CN (Pnnm), uniaxial strain ∥ [010]: +1%, transverse dimensions constant by HSE06+BSE -> BSE refractive index at 589 nm 2.284; vs lab value: CN (Pbca): refractive index 1.462 (film, at 670 nm, 100 K, two-laser interferometry)
Ba2RhNbO6 (Fm-3m) by r²SCAN -> G_H 97.84 GPa, VRH Young's modulus 247.6 GPa, elastic stiffness c11 330.6 GPa, elastic stiffness c12 98.15 GPa, elastic stiffness c44 87.18 GPa